formula  space group  case  functional  remark  energy of formation [eV/atom]  measured
In3Tm  No. 221  -  PBE  -  -0.37  -
alpha-Bi2Se3  -  -  BLYP  it relaxed far from the starting structure  -0.36  formation enthalpy = -0.291 eV/atom (298 K, high-temperature calorimetry)
Ag2KPS4  No. 121  -  HSEsol  -  -0.59  -
K2CeP2O8  No. 141  -  BEEF-vdW  -  -2.58  -
CdGeP2 chalcopyrite  -  -  OFR2  -  -0.14  formation enthalpy = -97.2 kJ/mol
eulytine (Bi4Si3O12)  -  -  B3LYP  -  -2.13  -
Zn2MoO7Se  No. 4  -  PBE0  -  -1.52  -
gupeiite (Fe3Si)  -  -  BEEF-vdW  -  -0.28  formation enthalpy = -93.8 kJ/mol (298 K)
CdBiO2Cl  No. 11  -  revPBE+D3  -  -1.22  -
beta-FeNaO2  -  geometry: r2SCAN+U  RPA  from ferromagnetic bcc Fe and O₂ molecules  -1.80  formation enthalpy = -698.3 kJ/mol (orthorhombic, 298 K)
AuHf2  No. 139  -  rVV10  -  -0.42  -
WNiO4  No. 13  -  vdW-DF2  -  -2.03  formation enthalpy = -270.9 kcal/mol (298 K)
SbTeI  No. 12  -  r2SCAN+rVV10, corrected for spin-orbit coupling  -  -0.25  formation enthalpy = -55.9 kJ/mol (at 298 K, by electromotive force measurements)
cubic SiAs2  -  -  optB88-vdW  -  0.08  SiAs2 (Pbam): formation enthalpy = -11.1 kJ/mol (298 K, direct synthesis drop calorimetry)
LiInS2  Pna21  -  r2SCAN  -  -1.14  -
AlTa4C3 MAX phase  -  -  optB88-vdW  -  -0.62  -